compound	symmetry	observed	theory	cell volume per atom [A^3/atom]
VNa2CsSe4	No. 121	-	r2SCAN+rVV10	31.0
WMnMg2O6	No. 14	-	r2SCAN+U	10.7
CuZr4N2	No. 63	-	DFT (r2SCAN)	15.3
In2SiF8	No. 12	-	r2SCAN+rVV10	14.4
TlPb2NpBr8	P2/m	-	r2SCAN+rVV10	36.9
Ba3Pt2Au4	C2/m	-	DFT (r2SCAN)	27.5
Ag7Mg	No. 225	-	DFT (r2SCAN)	17.4
Au3MgY2	No. 164	-	DFT (r2SCAN)	21.5
PaNaRb2S4	No. 10	-	r2SCAN+rVV10	27.6
Ni5Sc6Ge	No. 65	-	DFT (r2SCAN)	16.1
PbRbIF2	No. 63	-	DFT (r2SCAN)	26.7
Al3ZnY4	No. 44	-	DFT (r2SCAN)	25.0
MnHgCl6	No. 166	-	r2SCAN+U+rVV10	35.1
RuCs6F12	No. 148	-	DFT (r2SCAN)	28.5
C8H12IN3	P-1	volume = 11.36 Å³/atom (140 K, diffraction)	r2SCAN+rVV10	10.8
NiSc3	No. 62	-	DFT (r2SCAN)	20.5